Calculated properties

Q: What does GGA-PBE give for BaAuF [P2_1/m]?
A: The theoretical band-gap energy is 0.93 eV.

Q: What does HSE give for PbSbO2Br [Cmcm]?
A: The theoretical band-gap energy is 2.77 eV.
In the lab, PbSbO2Br (alloy, I4/mmm) shows a band gap of 2.67 eV (UV/Vis diffuse reflectance).

Task: estimate the HSE result for K2LiGaF6 [Fm-3m].
Answer: theoretical band-gap energy 8.88 eV

Task: estimate the HSE result for Ca2Ti2O5Cl2 [I4/mmm].
Answer: theoretical band-gap energy 3.66 eV